Calculated properties

Mo₅Sc (Cmmm, orthorhombic) by DFT (PBEsol) (remark: without LO-TO splitting) => highest Γ-point phonon frequency 288 cm⁻¹
AgNCO (P2₁/m, monoclinic), +1% biaxial strain in the (001) plane by rVV10 (remark: without LO-TO splitting) => highest Γ-point phonon frequency 2154 cm⁻¹; vs experiment: unstrained AgNCO (P21/m): highest zone-centre phonon 2152 cm⁻¹ (powder, FT-IR absorption)
Ta2TiSi2C5 (P3m1), -4.5% biaxial strain in the (11-20) plane by DFT (PBEsol) (remark: without LO-TO splitting) => highest Γ-point phonon frequency 812 cm⁻¹
AlAgCo₂ (P3m1, trigonal), -1% uniaxial strain along [1-100] by DFT (PBEsol) (remark: without LO-TO splitting) => highest Γ-point phonon frequency 326 cm⁻¹
SnAu₂Ba (R-3m, rhombohedral) by HSE06 hybrid DFT (remark: without LO-TO splitting) => highest Γ-point phonon frequency 130 cm⁻¹
K₄H₂ClBr (P2/m, monoclinic) by r2SCAN meta-GGA (remark: without LO-TO splitting) => highest Γ-point phonon frequency 618 cm⁻¹
mercury(II) molybdate (C2/c, monoclinic) by r²SCAN+D3(BJ)-ATM (remark: without LO-TO splitting) => highest Γ-point phonon frequency 931 cm⁻¹
Al₃GaBAs₅ (R3m, rhombohedral), -2.25% biaxial strain in the (0001) plane by PET-OMat-S (machine-learned potential) (remark: without LO-TO splitting) => highest Γ-point phonon frequency 627 cm⁻¹
Zn2TiO4 (P-3m1) by DFT (PBEsol) (remark: without LO-TO splitting) => highest Γ-point phonon frequency 743 cm⁻¹; vs experiment: Zn2TiO4 (alloy, Fd-3m): highest zone-centre phonon 721 cm⁻¹ (295 K, polarized Raman)
ZnBa₂F₆ (P-3m1, trigonal), -0.75% uniaxial strain along [0001] by r2SCAN meta-GGA (remark: without LO-TO splitting) => highest Γ-point phonon frequency 452 cm⁻¹
dhcp palladium (P6₃/mmc, hexagonal), +1.6% uniaxial strain along [11-20] by MACE-MPA-0 (machine-learned potential) (remark: without LO-TO splitting) => highest Γ-point phonon frequency 199 cm⁻¹
AlMo₂ZrN₄ (P3m1, trigonal) by DFT (PBEsol) (remark: without LO-TO splitting) => highest Γ-point phonon frequency 778 cm⁻¹
lead orthogermanate (P1, triclinic) by rVV10 (remark: without LO-TO splitting) => highest Γ-point phonon frequency 646 cm⁻¹
AlPtW₆ (Pm-3, cubic) by HSE12s (remark: without LO-TO splitting) => highest Γ-point phonon frequency 345 cm⁻¹
Ga4AlBN6 (R3), at 4 GPa by PET-OMAD-S (machine-learned potential) (remark: without LO-TO splitting) => highest Γ-point phonon frequency 801 cm⁻¹
V₂RbCsAs₄ (F-43m, cubic) by PET-MAD-S 1.6 (machine-learned potential) (remark: without LO-TO splitting) => highest Γ-point phonon frequency 369 cm⁻¹
α-boron, at 10 GPa by DFT (PBEsol) (remark: without LO-TO splitting) => highest Γ-point phonon frequency 1237 cm⁻¹
As₂SSe₂ (R-3m, rhombohedral) by PET-OMAD-S+D3(BJ) (machine-learned potential) (remark: without LO-TO splitting) => highest Γ-point phonon frequency 253 cm⁻¹
K2GeF2Cl4 (I4/mmm) by r2SCAN meta-GGA (remark: without LO-TO splitting) => highest Γ-point phonon frequency 621 cm⁻¹
TiV2C2 (R-3m) by SevenNet-l3i5 (machine-learned potential) (remark: without LO-TO splitting) => highest Γ-point phonon frequency 548 cm⁻¹
Ga₄PAsSb₂ (R3m, rhombohedral) by DFT (PBEsol) (remark: without LO-TO splitting) => highest Γ-point phonon frequency 344 cm⁻¹
Ti3Ir2Ga3 (P-62m), on the lattice of Ti3Co2Ga3 by MACE-MPA-0 (machine-learned potential) (remark: without LO-TO splitting) => highest Γ-point phonon frequency 340 cm⁻¹
MoN2 (P-6m2), -2% biaxial strain in the (0001) plane by PET-MAD-S 1.6 (machine-learned potential) (remark: without LO-TO splitting) => highest Γ-point phonon frequency 1498 cm⁻¹
Al₂Zn₂O₅ (Ima2, orthorhombic) by r2SCAN meta-GGA (remark: without LO-TO splitting) => highest Γ-point phonon frequency 824 cm⁻¹
KTaAs2 (I-42d), -0.8% biaxial strain in the (001) plane by PET-OMat-S (machine-learned potential) (remark: without LO-TO splitting) => highest Γ-point phonon frequency 287 cm⁻¹
GaInBSb₃ (Imm2, orthorhombic) by PET-MAD-S 1.6 (machine-learned potential) (remark: without LO-TO splitting) => highest Γ-point phonon frequency 497 cm⁻¹
Hg₂PCl₂ (C2/m, monoclinic) by DFT (PBEsol) (remark: without LO-TO splitting) => highest Γ-point phonon frequency 460 cm⁻¹
Cu₂SbAsS₈ (C2, monoclinic) by rVV10 (remark: without LO-TO splitting) => highest Γ-point phonon frequency 414 cm⁻¹
D022 vanadium trialuminide (I4/mmm, tetragonal), -0.8% uniaxial strain along [100] by r2SCAN meta-GGA (remark: without LO-TO splitting) => highest Γ-point phonon frequency 405 cm⁻¹
C40 VSi2 (P6222), +2% biaxial strain in the (11-20) plane, other dimensions held by DFT (PBEsol) (remark: without LO-TO splitting) => highest Γ-point phonon frequency 395 cm⁻¹
BiMgCaH (P4/nmm, tetragonal) by SevenNet-l3i5 (machine-learned potential) (remark: without LO-TO splitting) => highest Γ-point phonon frequency 786 cm⁻¹
Al₂CuAg (Pmmm, orthorhombic) by DFT-LDA (remark: without LO-TO splitting) => highest Γ-point phonon frequency 263 cm⁻¹